With r²SCAN+U+rVV10, we obtain for TiCO3 in No. 2 a volume of 11.2 Å3/atom.

With r²SCAN+rVV10, we obtain for MnP-type CoAs a volume of 13.1 Å3/atom. As measured, it has a volume of 13.52 Å³/atom (diffraction).